DFT results

LaN (lanthanum nitride) (Cmcm) by r²SCAN => formation energy per atom -1.38 eV per atom [experimental value: LaN (Fm-3m): formation enthalpy = -316.9 kJ/mol (powder, 298 K, oxide melt solution calorimetry)]
KNa(NO$_{2}$)$_{2}$ (Fddd) by r²SCAN => magnetization M 0.00 Bohr magnetons per atom